Calculated properties

With hybrid DFT (HSE06), we obtain for Sb incorporated on the Mo sublattice (11-fold site) in Mo$_{3}$Al$_{8}$ [No. 12] (1 out of 9) (remark: doubtful: the cell isn't fully relaxed) a mean density of states in a window of roughly ±0.4 eV centred on E$_{F}$ of 0.157 states/eV per atom.

With PET-OMat-S (machine-learned potential), we obtain for Ag$_{3}$Ga$_{2}$AlSe$_{6}$ [No. 82] a Hill shear modulus of 17.20 GPa, a Hill Young's modulus E$_{H}$ of 46.35 GPa, an elastic constant C$_{11}$ of 67.96 GPa, an elastic constant C$_{12}$ of 44.48 GPa, an elastic constant C$_{13}$ of 43.14 GPa and an elastic constant C$_{33}$ of 60.12 GPa.

Calculations on a neutral missing Mg atom in Mg$_{4}$AlNbO$_{8}$ [No. 216] (56-atom supercell, referenced to the pure elements) with DFT (r2SCAN) yield a defect formation energy of 8.7 eV.

Calculations on Fr$_{2}$VBr$_{6}$ [No. 225] with DFT (r2SCAN) yield a largest local magnetic moment (spin contribution) of 1.212 Bohr magnetons.

With DFT (r2SCAN), we obtain for a neutral In vacancy (next to 6 In, 7 La and 1 Y) in La5YIn6 [C2/m] (24-atom cell) an average outward movement of the atoms coordinating the defect site of -0.048 Å and a max. displacement of host atoms of 0.167 Å.

With DFT (r2SCAN), we obtain for a neutral Al antisite on the Ag site (next to 2 Ag, 5 Al and 5 Co) in Co$_{3}$Ag$_{2}$Al$_{3}$ [No. 5] (32-atom supercell, referenced to the pure elements) a defect formation energy of -0.9 eV.

With MACE-MPA-0 (machine-learned potential), we obtain for GeBiSbTe4 [P21/m] (remark: doubtful: it includes the strain energy of another functional's geometry) an excess enthalpy over a mechanical mixture of R$\bar{3}$m GeBi$_{2}$Te$_{4}$ and R$\bar{3}$m GeSb$_{2}$Te$_{4}$ of 2.345 meV atom⁻¹.

With DFT (r2SCAN), we obtain for CoAl [No. 198] a speed of sound (longitudinal, polycrystalline) of 7.330 km/s, a S-wave velocity of the polycrystalline material of 4.212 km/s and a θ$_{D}$^el of 612.5 K. Experiment gives CoAl (Pm-3m) a Debye temperature of 630 K (calorimetric, adiabatic low-temperature calorimetry).

Calculations on the (001) surface of Cs2CaF4 [I4/mmm] (7.4 Å film) with DFT (PBEsol) yield a specific surface energy of 0.1 J/m^2.

With DFT (r2SCAN), we obtain for Sr$_{2}$CaIn$_{2}$As$_{4}$ [No. 12] a hole conductivity effective mass (directional harmonic mean) of 0.541 m_0.

With rev-vdW-DF2, we obtain for AlInB$_{6}$N$_{6}$P$_{2}$ [No. 5] a volume per atom of 23 A^3/atom.

With DFT (PBEsol), we obtain for the (10$\bar{1}$0) face of YTaN$_{2}$ [No. 166] (3.7 Å thick film) a specific surface energy of 2.3 J/m^2.

With hybrid DFT (HSE06), we obtain for Tl incorporated on the Cd sublattice (site 2 of 4) in Cd$_{4}$S$_{3}$Te [No. 6] (1 out of 16) (remark: doubtful: it includes the strain energy of another functional's geometry) an energy of substitution of 1.5 eV.

With r2SCAN+D3(BJ)-ATM, we obtain for Ge incorporated on the Si sublattice (site 2 of 2) in Ti$_{5}$Si$_{4}$ [No. 92] (1 out of 16) a mean density of states in a window of roughly ±0.4 eV centred on E$_{F}$ of 0.588 states/eV per atom.

Calculations on the (001) face of SnO$_{2}$ [No. 62] (5.6 Å thick film) with hybrid DFT (HSE06) yield an EA of 6.0 eV. Measurements on SnO2 (P42/mnm) find an electron affinity of 4.45 eV.

With MACE-MPA-0 (machine-learned potential), we obtain for a neutral missing Nb atom in TaNbCo$_{4}$ [No. 187] (36-atom supercell, referenced to the pure elements) a defect formation energy of 2.6 eV.